Computed values

Task: estimate the HSE06 hybrid DFT result for a 2D sheet of Si3H (biaxial in-plane strain ε = +1%).
Answer: computed smallest direct gap 2.049 eV

Q: What does WC give for Ta2IrCo5 (space group #38)?
A: The density of states within about 0.2 eV of the Fermi level is 0.855 states/eV per atom.

Q: What does GGA-PBEsol give for KAlTi2O6 (space group #38)?
A: The volume is 16.0 Å³ per atom.

Task: estimate the GGA-PBEsol result for TiHf2NbC4 (space group #12) ((100) in-plane biaxial strain of -0.8%).
Answer: computed band gap 0.00 eV

Q: What does GGA-PBE give for ilmenite (TiFeO3) (+2.4% (0001) biaxial strain, out-of-plane dimension fixed)?
A: The mean distance to the nearest neighbour is 1.959 Å, the shortest distance from O to its first shell of neighbours is 1.921 Å and the longest distance from O to its first shell of neighbours is 2.197 Å.

Q: What does PET-OMat-S (machine-learned potential) give for GeSi4C4Sn (space group #156) (remark: without LO-TO splitting)?
A: The highest zone-center phonon is 822 cm⁻¹.

Q: What does SevenNet-l3i5 (machine-learned potential) give for LuIn2GaO6 (space group #146)?
A: The shear modulus (Hill average) is 64.61 GPa, the Young's modulus (Hill average) is 171.3 GPa, the elastic constant C11 is 275.6 GPa, the elastic constant C12 is 141.1 GPa, the elastic constant C13 is 109.0 GPa and the elastic constant C33 is 221.9 GPa.

Q: What does GGA-PBEsol give for Pt2Cu3 (space group #139) (remark: doubtful: it includes the strain energy of another functional's geometry)?
A: The formation energy is -0.05 eV per atom.

Q: What does GGA-PBE give for Si3Ge3N8 (space group #6) ((001) in-plane biaxial strain of +1%)?
A: The longest distance from Ge to its first shell of neighbours is 1.876 Å and the strain normal to the (001) plane is -0.728 %.

Q: What does GGA-PBEsol give for Ru2CoCu (space group #47) (remark: doubtful)?
A: The computed band gap is 0.00 eV.

Task: estimate the MS2 result for Ag2BiAsO6 (space group #146) (in the Ag2BiSbO6 lattice) (remark: doubtful).
Answer: density of states within about 0.2 eV of the Fermi level 0.217 states/eV per atom

Q: What does PW91 give for Cs2InSbBrCl5 (space group #107) (remark: doubtful: it includes the strain energy of another functional's geometry)?
A: The formation energy is -1.39 eV per atom.

Q: What does GGA-PBEsol give for KZn2BO3Cl2 (space group R32) (-1.6% biaxial strain in the (0001) plane)?
A: The computed band gap is 3.75 eV.
As measured, unstrained KZn2BO3Cl2 (R32) has an optical gap of 6.42 eV (UV absorption edge).

Q: What does r2SCAN+rVV10 give for LiCaSnNbO6 (space group #216)?
A: The computed band gap is 3.97 eV.

Task: estimate the GGA-PBE result for CoMg2 (space group P-3m1).
Answer: density 3.469 g/cm³, mean distance to the nearest neighbour 2.654 Å, lattice constant a 2.951 Å, lattice constant c 6.829 Å and mean distance from the Mg site to its 3 nearest neighbours 2.654 Å

Q: What does rVV10 give for Ru3RhAl4 (space group #123) (P4/mmm-ordered, unlike-pair fraction 33%) (remark: doubtful)?
A: The density of states within about 0.4 eV of the Fermi level is 0.632 states/eV per atom.

Task: estimate the GW (G0W0 from PBE) result for SnSiO4 (space group #65).
Answer: computed smallest direct gap 4.166 eV

Q: What does SevenNet-l3i5 (machine-learned potential) give for NbTi3Si4 (space group #47) (remark: without LO-TO splitting)?
A: The highest zone-center phonon is 348 cm⁻¹.

Task: estimate the r2SCAN meta-GGA result for SrCaTi2O6 (space group P4mm) (+3.6% biaxial strain in the (001) plane, other dimensions held).
Answer: energy relative to the unstrained cell 37.55 meV/atom and mean in-plane stress, positive in tension 13.47 GPa

Task: estimate the rVV10 result for Pb3BrI5 (space group #156) (remark: without LO-TO splitting).
Answer: highest zone-center phonon 126 cm⁻¹

Q: What does HSE06@PBE give for ZrSn3C4 (space group P-43m)?
A: The computed band gap is 2.70 eV.

Q: What does PBE+U give for Ni2BiVO6 (space group #63)?
A: The formation energy is -1.76 eV per atom.

Q: What does DFT-LDA give for Cr3MoN2 (space group #44)?
A: The formation energy is -0.59 eV per atom.

Q: What does GGA-PBE give for a 2D sheet of MoS2 (ΔL/L0 = +1.6% along the in-plane direction orthogonal to a shortest lattice vector, other dimensions clamped)?
A: The mean distance to the nearest neighbour is 2.415 Å, the height between the outermost atoms is 3.111 Å, the shortest distance from Mo to its first shell of neighbours is 2.415 Å and the longest distance from Mo to its first shell of neighbours is 2.427 Å.